Computed values

At the r2SCAN+SOC level, orthorhombic Ag$_{5}$AuSn$_{2}$ [Amm2, No. 38] (remark: doubtful) shows an electronic DOS in a window of about ±0.4 eV centered on the Fermi energy of 0.298 states/eV per atom. At the DFT-PBEsol level, a Ge-for-Al substitution in monoclinic Co$_{4}$PtNiAl$_{2}$ [C2/m, No. 12] (1 in 8) shows a lattice parameter along the a axis of 8.067 Å, a unit cell dimension b of 3.601 Å, a c-axis lattice parameter of 7.150 Å, a ⟨d⟩ from the doped site to its 12 NNs of 2.547 Å and a volumetric strain based on volume per atom of -0.078 %. According to r2SCAN+rVV10, a (10$\bar{1}$0)-oriented trigonal CoAuCuSn$_{3}$ surface [P$\bar{3}$m1, No. 164] (7.0 Å film) has a surface formation energy of 1.2 J m⁻². At the DFT-PBEsol level, a 2D sheet of In$_{4}$S$_{5}$Br (middle pair) (remark: doubtful) shows a work function Φ of 4.5 eV. According to DFT (r2SCAN), a (10$\bar{1}$0)-oriented film of Mg$_{6}$MnGa$_{2}$ (about 14 Å thick (on the ordered crystal's own axes)) (remark: not the ground state) has an electronic DOS in a window of about ±0.2 eV centered on the Fermi energy of 0.477 states/eV per atom, a degree of spin polarisation around E$_{F}$ of -25.25 % and a highest spin magnetic moment among all atomic sites of 3.876 μB. According to hybrid DFT (HSE06), the (110) surface of ZnGeN2 [I-42d] (8.0 Å film) has an ionization potential of 6.5 eV. At the r2SCAN+rVV10 level, a Mg-for-Mn substitution (next to 6 Co and 2 Mn) in rhombohedral Mn$_{4}$Co$_{3}$ [R$\bar{3}$, No. 148] (1 in 16) (remark: doubtful: it includes the strain energy of another functional's geometry) shows an energy of substitution of 1.0 eV. According to r2SCAN+D3(BJ)-ATM, the (11-20) surface of K2Na2HgAs2 [R-3m] (13.3 Å film) has an ionization potential of 3.3 eV. At the hybrid DFT (HSE06) level, the (11-20) surface of BeCdZnTe3 [P3m1] (8.5 Å film) shows a conduction band minimum below the vacuum level of 3.1 eV. At the DFT (r2SCAN) level, a Ga-for-In substitution in cubic PdCu$_{4}$In [F$\bar{4}$3m, No. 216] (1 in 4) shows a lattice parameter along the a axis of 6.840 Å, a ⟨d⟩ from the doped site to its 16 NNs of 2.842 Å and a volumetric strain based on volume per atom of -1.304 %. At the SevenNet-l3i5+D3(BJ) (machine-learned potential) level, a neutral N vacancy (next to 2 Al and 2 Ga) in Ga3Al5N4P4 [Pm] (32-atom cell, from the pure elements) (remark: doubtful: it relaxed to a cell whose proportions differ from the given one's by over 8%) shows a ΔE$_{f}$ of 2.6 eV. At the SevenNet-l3i5 (machine-learned potential) level, tetragonal TaTi$_{2}$O$_{6}$ [P4$_{2}$/mnm, No. 136] shows an elastic modulus C$_{44}$ of 83.64 GPa and a Poisson's ratio ν$_{H}$ in the Hill approximation of 0.312. At the hybrid DFT (HSE06) level, a (10$\bar{1}$0)-oriented w-indium mononitride surface (9.2 Å film) shows an ionization potential of 5.7 eV. At the PET-OMAD-S (machine-learned potential) level, tetragonal NbMo$_{8}$ [I4/mmm, No. 139] shows a modulus of rigidity (Hill average) of 87.28 GPa, a Hill-averaged Young's modulus of 234.2 GPa, an elastic modulus C$_{11}$ of 407.0 GPa, an elastic modulus C$_{12}$ of 166.0 GPa, an elastic modulus C$_{13}$ of 165.4 GPa and an elastic modulus C$_{33}$ of 410.5 GPa. At the DFT-PBEsol level, a (001)-oriented orthorhombic Ca$_{3}$InGa surface [Cmcm, No. 63] (10.5 Å film) shows a surface formation energy of 0.7 J m⁻². At the B1WC level, a neutral Sn vacancy in orthorhombic Sn$_{2}$Ge$_{3}$SiN$_{8}$ [Imm2, No. 44] (28-atom cell) shows a calculated energy separation between the highest filled and lowest empty states of 0.000 eV, a net spin magnetization integrated over the cell of 4 μB and a highest spin magnetic moment among all atomic sites of 0.563 μB. At the hybrid DFT (HSE06) level, a (110)-oriented tetragonal NiBiO$_{4}$ surface [I4$_{1}$md, No. 109] (4.7 Å film) shows an ionization potential of 8.1 eV. According to DFT (r2SCAN), Ba substituting for Cs in CsKPdH4 [I-4m2] (1 in 4) has a lattice parameter along the a axis of 6.014 Å, a c-axis lattice parameter of 8.190 Å, a ⟨d⟩ from the doped site to its 8 NNs of 2.782 Å and a volumetric strain based on volume per atom of -4.506 %. At the DFT (r2SCAN) level, a (110)-oriented orthorhombic Ti$_{3}$S surface [Cmcm, No. 63] (9.4 Å film) shows a surface formation energy of 2.2 J m⁻². At the SevenNet-0 (machine-learned potential) level, Au substituting for Ir (4-fold site) in Mg2Ir5GaB2 [P4/mbm] (1 in 20) shows an energy of substitution of 1.0 eV. At the hybrid DFT (HSE06) level, rhombohedral Ti$_{6}$Ni$_{7}$ [R$\bar{3}$m, No. 166] shows an electronic DOS in a window of about ±0.4 eV centered on the Fermi energy of 0.679 states/eV per atom. Experiment gives Cs2SnBr4I2 (alloy, Fm-3m) a band gap of 1.63 eV (film, from diffuse reflectance spectra). According to hybrid DFT (HSE06), Cs2SnBr4I2 [I4/mmm] has a calculated E$_{gap}$ of 1.9 eV. According to DFT-PBEsol, a neutral Ge vacancy (site 7 of 9) in trigonal Ge$_{9}$Si$_{2}$C [P3m1, No. 156] (48-atom cell, from the pure elements) has a ΔE$_{f}$ of 1.8 eV. At the r2SCAN+SOC level, the (010) surface of Rh6Zn5B [Immm] (8.9 Å film) shows an electronic DOS in a window of about ±0.2 eV centered on the Fermi energy of 0.568 states/eV per atom. According to HISS, a (10$\bar{1}$0)-oriented hexagonal Sc$_{3}$IrGa$_{5}$ surface [P$\bar{6}$2m, No. 189] (5.7 Å film) has a work function Φ of 3.9 eV. At the DFT (LDA) level, rhombohedral Ti$_{3}$AlC [R$\bar{3}$m, No. 166] shows an electronic DOS in a window of about ±0.4 eV centered on the Fermi energy of 0.701 states/eV per atom. At the DFT (r2SCAN) level, monoclinic LaLu$_{5}$Nb$_{2}$O$_{14}$ [C2/m, No. 12] shows a harmonic mean of the directional hole effective masses of 2.147 mₑ. According to N12, a Zr-for-Lu substitution (site 2 of 3) in rhombohedral lutetium sesquitelluride (Lu$_{2}$Te$_{3}$) [R$\bar{3}$, No. 148] (1 in 12) (remark: doubtful) has a net spin magnetization integrated over the cell of 0.108 μB and a highest spin magnetic moment among all atomic sites of 0.054 μB. According to DFT-PBEsol, neutral antisite Ga on the Al sublattice (next to 3 P and 1 Sb) in rhombohedral Ga$_{3}$Al$_{2}$P$_{2}$Sb$_{3}$ [R3m, No. 160] (30-atom cell, from the pure elements) has a ΔE$_{f}$ of 0.3 eV. At the B3LYP level, neutral antisite Ag on the Cu sublattice in tetragonal AgCuAsO$_{4}$ [I$\bar{4}$, No. 82] (28-atom cell) (remark: doubtful) shows a calculated largest energy gap near the Fermi level of 1.413 eV, a calculated energy separation between the highest filled and lowest empty states of 1.413 eV and a net spin magnetization integrated over the cell of 2.001 μB. According to hybrid DFT (HSE06), a Ru-for-Rh substitution in cubic RhPdCuIn [F$\bar{4}$3m, No. 216] (1 in 8) (remark: doubtful) has an energy of substitution of 1.8 eV. At the hybrid DFT (HSE06) level, spinel Sc$_{2}$ZnO$_{4}$ shows a calculated largest energy gap near the Fermi level of 4.892 eV and a calculated energy separation between the highest filled and lowest empty states of 4.892 eV.